Simulation summary

YNi4As2 in P42/mnm was studied in DFT-r2SCAN, where its average volume per atom equals 13.9 Å^3/atom.

CsYBe4N4 in P4/nbm, No. 125 was studied in r2SCAN+rVV10, where its average volume per atom equals 12.9 Å^3/atom.

2H-SnS2 in P-3m1, No. 164 was studied in rev-vdW-DF2, where its average volume per atom equals 23.1 Å^3/atom.

Mg2Ir2Al in I4/mmm, No. 139 was studied in DFT-r2SCAN, where its average volume per atom equals 15.3 Å^3/atom.

Sr2PtAu in Fm-3m was studied in DFT-r2SCAN, where its average volume per atom equals 25.9 Å^3/atom.

Within DFT-r2SCAN, KLiSi2O5 in P2_1, No. 4 is found to have an average volume per atom of 13.1 Å^3/atom. Experimentally, it has a volume of 12.99 Å³/atom (150 K, diffraction).

Within optB86b-vdW, Nb2Se in P4/nmm, No. 129 is found to have an average volume per atom of 18.9 Å^3/atom. Experimentally, Nb2Se (C2/m) has a volume of 18.51 Å³/atom (diffraction).

BaAuSi in Immm, No. 71 was studied in DFT-r2SCAN, where its average volume per atom equals 27.6 Å^3/atom.

Within r2SCAN+rVV10, ScO(OH) in Pmn21 is found to have an average volume per atom of 9.4 Å^3/atom.

LuCu4Al8 in I4/mmm, No. 139 was studied in DFT-r2SCAN, where its average volume per atom equals 14.8 Å^3/atom.

La2GeI2 in P-3m1 was studied in vdW-DF-cx, where its average volume per atom equals 36.7 Å^3/atom. Measurements on La2GeI2 (P-3m1) find a volume of 37.29 Å³/atom (diffraction).

Hf5Pt4Sb in Pmmn, No. 59 (non-spin-polarized) was studied in r2SCAN+rVV10, where its average volume per atom equals 19.5 Å^3/atom.

Within DFT-r2SCAN, KZrSe2 in R-3m is found to have an average volume per atom of 25.5 Å^3/atom.

MoIrPd in P2/m was studied in DFT-r2SCAN, where its average volume per atom equals 14.8 Å^3/atom.

RhTaO4 in I4_1md, No. 109 was studied in DFT-r2SCAN, where its average volume per atom equals 11.2 Å^3/atom.

Within DFT-r2SCAN, CaPdAs in Pnma, No. 62 is found to have an average volume per atom of 19.7 Å^3/atom.

Within DFT-r2SCAN, CrB in Cmcm is found to have an average volume per atom of 8.3 Å^3/atom. Experiment gives it a volume of 8.55 Å³/atom (diffraction).

Within r2SCAN+rVV10, Hf2Bi in C2/m, No. 12 (non-spin-polarized) is found to have an average volume per atom of 23.4 Å^3/atom.

YMg2Si2 in P4/mmm, No. 123 was studied in DFT (LDA), where its average volume per atom equals 19.1 Å^3/atom.

TiTaS4 in C2/m, No. 12 was studied in r2SCAN+rVV10, where its average volume per atom equals 19.4 Å^3/atom.

Cu9Al4 in P-43m was studied in DFT-r2SCAN, where its average volume per atom equals 12.3 Å^3/atom.

Rb2MoO4 in Pnma, No. 62 was studied in DFT-r2SCAN, where its average volume per atom equals 20.4 Å^3/atom. Experimentally, Rb2MoO4 (C2/m) has a volume of 20.24 Å³/atom (diffraction).

Within r2SCAN+rVV10, LaZrSn in I4/mmm, No. 139 is found to have an average volume per atom of 29.1 Å^3/atom.

Within DFT-r2SCAN, Ti8C5 in R-3m is found to have an average volume per atom of 12.4 Å^3/atom.

Within DFT-r2SCAN, GdNi4Au in F-43m is found to have an average volume per atom of 14.0 Å^3/atom.

ThV2Ge2C in P4/mmm was studied in DFT-PBE, where its average volume per atom equals 15.8 Å^3/atom.

NaRu2As2 in I4/mmm, No. 139 was studied in r2SCAN+rVV10, where its average volume per atom equals 17.6 Å^3/atom.

V9Pt in R-3m was studied in DFT-PBE, where its average volume per atom equals 13.6 Å^3/atom.

Within DFT-r2SCAN, BaNb2O3(PO4)2 in Cm is found to have an average volume per atom of 14.6 Å^3/atom.

Within DFT-r2SCAN, MnRhP in P-62m is found to have an average volume per atom of 13.4 Å^3/atom.

Within DFT-r2SCAN, Chevrel-phase SnMo6Se8 is found to have an average volume per atom of 21.3 Å^3/atom.

Within DFT-r2SCAN, Hf4Ge5Te3 in C2/m, No. 12 is found to have an average volume per atom of 20.7 Å^3/atom.